First-principles data

Y3Ga5O12 (space group Ia-3d) was studied in MS2, where its volume equals 11.6 Å³ per atom. When Y3Ga5O12 (Ia-3d) is measured, the volume is 11.55 Å³/atom (diffraction).
TaMn2 (space group P63/mmc) was studied in r²SCANh, where its volume equals 15.3 Å³ per atom. As measured, TaMn2 (P63/mmc) has a volume of 13.26 Å³/atom (diffraction).
Within DFT-PBEsol, KEuPSe4 (space group P21/m) is found to have a volume of 28.1 Å³ per atom. As measured, KEuPSe4 (P21/m) has a volume of 29.30 Å³/atom (173 K, diffraction).
AgPd(IO3)3 (space group P-1) was studied in optB88-vdW, where its volume equals 15.6 Å³ per atom. Measurements on it find a volume of 15.61 Å³/atom (173 K, diffraction).
Within B3LYP, Heusler Pd2HfAl is found to have a volume of 16.9 Å³ per atom.
Within r²SCAN+D4, wittichenite (BiCu3S3) is found to have a volume of 18.7 Å³ per atom. Measurements on it find a volume of 19.26 Å³/atom (diffraction).
CdCl2-type NiCl2 was studied in r²SCAN+U+rVV10, where its volume equals 19.9 Å³ per atom. Experiment gives it a volume of 20.31 Å³/atom (diffraction).
Within revPBE+D3, monoclinic Ga2Se3 is found to have a volume of 24.0 Å³ per atom. Experiment gives Ga2Se3 (Cc) a volume of 24.56 Å³/atom (diffraction).
Within BLYP, M'-type YTaO4 is found to have a volume of 13.3 Å³ per atom. As measured, it has a volume of 12.21 Å³/atom (diffraction).
Within RPBE, C15 YRh2 is found to have a volume of 18.3 Å³ per atom. Experimentally, it has a volume of 17.29 Å³/atom (diffraction).
Within BLYP, spinel Co3O4 is found to have a volume of 9.9 Å³ per atom. In experiments on it, the volume is 9.43 Å³/atom (296 K, diffraction).
rutile PbO2 was studied in r²SCAN+D3, where its volume equals 14.0 Å³ per atom. Experimentally, it has a volume of 13.88 Å³/atom (diffraction).
Cr2GeC MAX phase (space group P63/mmc) was studied in vdW-DF-cx, where its volume equals 10.9 Å³ per atom.
Within vdW-DF3-opt2, PtAs2 (space group Pa-3) is found to have a volume of 18.3 Å³ per atom. Experiment gives it a volume of 17.70 Å³/atom (diffraction).
Within DFT-r2SCAN, heazlewoodite (Ni3S2) is found to have a volume of 13.2 Å³ per atom. When Ni3S2 (R32) is measured, the volume is 13.50 Å³/atom (diffraction).
Within vdW-DF-cx, Li2B4O7 (space group I41cd) is found to have a volume of 8.9 Å³ per atom. Experiment gives it a volume of 8.85 Å³/atom (diffraction).
ZnMoO4 (space group P-1) was studied in r²SCAN+D3 (remark: D3 may have made this false), where its volume equals 14.2 Å³ per atom. Experimentally, ZnMoO4 (P-1) has a volume of 14.27 Å³/atom (diffraction).
Within r²SCAN0, vacancy-ordered double perovskite Cs2SnBr6 (space group Fm-3m) is found to have a volume of 36.5 Å³ per atom.
Within DFT-r2SCAN, Ta4AlC3 (space group P63/mmc) is found to have a volume of 12.7 Å³ per atom. In the lab, it shows a volume of 12.64 Å³/atom (293 K, diffraction).
Within DFT-PBE, HfRh (space group Pm-3m) is found to have a volume of 17.6 Å³ per atom. In the lab, it shows a volume of 16.80 Å³/atom (diffraction).
VMoO5 (space group P4/n) was studied in vdW-DF-cx, where its volume equals 13.3 Å³ per atom. When VMoO5 (P4/n) is measured, the volume is 13.30 Å³/atom (diffraction).
beta-NiGa was studied in PET-OMATPES (a learned potential that was trained on r²SCAN), at its own relaxed structure and not DFT's, where its volume equals 11.9 Å³ per atom. Measurements on it find a volume of 12.09 Å³/atom (diffraction).
L12 NbRh3 was studied in optB86b-vdW, where its volume equals 14.5 Å³ per atom. In experiments on it, the volume is 14.34 Å³/atom (diffraction).
Within DFT-r2SCAN, BaMnO3 (space group P63mc) is found to have a volume of 13.6 Å³ per atom. Experimentally, BaMnO3 (P63/mmc) has a volume of 13.54 Å³/atom (diffraction).
Within DFT-PBEsol, BaY2ZnO5 (space group Pnma) is found to have a volume of 13.6 Å³ per atom. In experiments on it, the volume is 13.81 Å³/atom (diffraction).
YGa (space group Cmcm) was studied in rev-vdW-DF2, where its volume equals 23.6 Å³ per atom. When it is measured, the volume is 23.79 Å³/atom (diffraction).
SrGe2 (space group P-3m1) was studied in PBE+D3, where its volume equals 24.9 Å³ per atom. Experiment gives it a volume of 25.11 Å³/atom (diffraction).
FeAl2O4 (space group Fd-3m) was studied in AM05, where its volume equals 9.6 Å³ per atom. Experimentally, it has a volume of 9.69 Å³/atom (diffraction).
Within r²SCAN+rVV10, cervantite (SbO2) is found to have a volume of 12.8 Å³ per atom. In experiments on SbO2 (Pna21), the volume is 12.81 Å³/atom (diffraction).
BaMn2P2 (space group I4/mmm) was studied in PBE+D3, where its volume equals 17.9 Å³ per atom. Experiment gives it a volume of 21.29 Å³/atom (diffraction).
Cu was studied in HSEsol, where its volume equals 11.5 Å³ per atom. As measured, it has a volume of 11.83 Å³/atom (diffraction).
K2O2 (space group Cmce) was studied in rev-vdW-DF2, where its volume equals 18.9 Å³ per atom. In the lab, it shows a volume of 19.10 Å³/atom (diffraction).